Q: What does DFT (r2SCAN) give for YCo₂Ni₂Sn (space group Cmmm, #65)?
A: The formation energy per atom is -0.21 eV/atom.

Q: What does hybrid DFT (HSE06) give for Zr₄CN₃ (space group R-3m, #166) (at 9 GPa)?
A: The DOS near E_F (about ±0.2 eV) is 0.247 states/eV per atom.

Experimentally, unstrained ZrO2 (monoclinic, P21/c) has a highest zone-centre phonon of 757 cm⁻¹ (highest Raman-active mode, Raman spectroscopy).
Q: What does DFT (r2SCAN) give for ferroelectric orthorhombic ZrO₂ (+1.2% shear strain between [001] and [010]) (remark: without LO-TO splitting)?
A: The maximum zone-center phonon frequency (no LO-TO splitting) is 724 cm⁻¹.

Q: What does vdW-DF-cx give for NiO2 (space group P63mc) (+1.5% biaxial strain in the (0001) plane) (remark: doubtful: it relaxed to a cell whose proportions differ from the given one's by over 8%)?
A: The elastic strain energy is 5.688 meV per atom and the average in-plane normal stress (+ tensile, − compressive) is 6.070 GPa.

Task: estimate the DFT (r2SCAN) result for BaPbLu4O8 (space group Amm2).
Answer: lowest zone-centre optic mode frequency (negative when imaginary) 13.42 cm⁻¹, average high-frequency dielectric constant 4.540 and n_avg (long-wavelength limit, mean over directions) 2.131

Q: What does DFT (LDA) give for CoPd₂Ni (space group P4/mmm, #123)?
A: The volume is 12.3 Å^3/atom.

Q: What does GW (G0W0@PBEsol) give for Cs₃Rb₂CuSb₂ (space group R-3m, #166)?
A: The calculated electronic band gap is 1.67 eV.

Q: What does hybrid DFT (HSE06) give for Cs2TeI4 (space group I4/mmm)?
A: The calculated electronic band gap is 2.46 eV.

Task: estimate the DFT (PBEsol) result for Al₄As₃Bi (space group Amm2, #38).
Answer: density ρ 4.515 g/cm^3, average nearest-neighbor distance 2.495 Å, lattice constant a 4.124 Å, b lattice parameter 8.265 Å, cell parameter along the c axis 11.69 Å and average distance from the Al site to its 4 nearest neighbors 2.531 Å

In experiments on LaGaOS2 (Pbcm), the band gap is 3.0 eV (diffuse reflectance).
Q: What does DFT (r2SCAN) give for LaGaOS₂ (space group Pca2₁, #29)?
A: The calculated direct band gap is 2.883 eV.

Q: What does HISS give for Y₄Hf₃ZrSb₄ (space group C2/m, #12)?
A: The volume is 25.0 Å^3/atom.

Task: estimate the hybrid DFT (HSE06) result for SrMgCuGa (space group R3m).
Answer: DOS near E_F (about ±0.2 eV) 0.538 states/eV per atom

Q: What does r2SCAN+rVV10 give for MgGa₂GeN₄ (space group I-4, #82)?
A: The volume is 11.5 Å^3/atom.

Q: What does DFT (PBEsol) give for LaTiNiAs₂ (space group I-4m2, #119) (on the lattice of SrTiNiAs2)?
A: The DOS near E_F (about ±0.2 eV) is 0.988 states/eV per atom, the polarization-averaged intraband plasma energy is 2.494 eV, the unscreened plasma energy in the basal plane is 2.591 eV, the Drude plasma frequency for light polarized along c is 2.288 eV, the orientation-averaged ρλ product is 17.29 10⁻¹⁶ Ω m² and the in-plane ρ_0 × λ (⊥ c) is 16.27 10⁻¹⁶ Ω m².

Q: What does DFT (PBEsol) give for MgHgZn₃S₅ (space group R3m, #160)?
A: The volume is 21.0 Å^3/atom.

Q: What does hybrid DFT (HSE06) give for NaRa2O6Br (space group Fm-3m) (-1% biaxial strain in the (001) plane)?
A: The calculated direct band gap is 2.853 eV.

Task: estimate the PET-OMAD-S (machine-learned potential) result for CdO (space group I4/m, #87) (+3.6% uniaxial strain along [100]).
Answer: elastic strain energy 3.302 meV per atom and applied uniaxial stress (σ > 0 for tension) 1.709 GPa

Task: estimate the r2SCAN+D3(BJ) result for ZrSn₃SSe₇ (space group P3m1, #156).
Answer: volume 25.7 Å^3/atom

Task: estimate the MS2 result for BeZnS2 (space group R3m) (-1.6% biaxial strain in the (0001) plane).
Answer: elastic strain energy 6.318 meV per atom and average in-plane normal stress (+ tensile, − compressive) -3.361 GPa

Q: What does SevenNet-0 (machine-learned potential) give for LiAgPbF₆ (space group P312, #149)?
A: The volume is 15.0 Å^3/atom.

Task: estimate the PBEsol+DMFT result for Sc4HfTiIn6 (space group I4/mmm).
Answer: long-time d-shell moment in the paramagnet (maximum over sites) 0.496 Bohr magnetons, largest instantaneous d-shell magnetic moment 1.683 Bohr magnetons and effective mass enhancement 1.082

Q: What does PET-OMAD-S (machine-learned potential) give for Ca2Rh2Mg (space group Immm)?
A: The lowest zone-centre optic mode frequency (negative when imaginary) is 76.87 cm⁻¹.

Q: What does DFT (PBEsol) give for Pb2AlTaO6 (space group Pmm2) (remark: without LO-TO splitting)?
A: The maximum zone-center phonon frequency (no LO-TO splitting) is 736 cm⁻¹.

Task: estimate the TM result for Ag₂Cu (space group I4/mmm, #139).
Answer: DOS near E_F (about ±0.2 eV) 0.283 states/eV per atom and average band velocity magnitude at E_F 10.46 10⁵ m/s